First-principles data

mBEEF run on LaZrSi in P4/nmm finished: V/N = 25 Å³ per atom
PET-MAD-S 1.6+D3(BJ) (machine-learned potential) run on Al2Se3 in P3m1 finished: V/N = 23 Å³ per atom [expt.: Al2Se3 (Cc): volume = 24.63 Å³/atom (diffraction)]
optPBE-vdW run on double perovskite K₂LiScF₆ finished: V/N = 14 Å³ per atom
HSE run on SrMnCoP2 in I-4m2 finished: V/N = 16 Å³ per atom
r²SCAN run on KNa₂TlBr₄ in P2/m finished: V/N = 31 Å³ per atom
PET-MAD-S 1.6 (machine-learned potential) run on alpha-PbO₂ finished: V/N = 14 Å³ per atom [expt.: volume = 13.49 Å³/atom (diffraction)]
LAK run on MoW₂ in Cmme finished: V/N = 16 Å³ per atom
MACE-MPA-0 (machine-learned potential) run on GaIn2B2N5 in Cm finished: V/N = 10 Å³ per atom
EAM (force field) run on Au₂Ag₅ in C2/m finished: V/N = 17 Å³ per atom
PET-OMat-S (machine-learned potential) run on ZrRh2Cu in P4/mmm finished: V/N = 15 Å³ per atom
N12 run on Ba₂AgPO₆ in I4/m finished: V/N = 13 Å³ per atom
r²SCAN run on CrAu₅ in P2/m (remark: not the ground state) finished: V/N = 17 Å³ per atom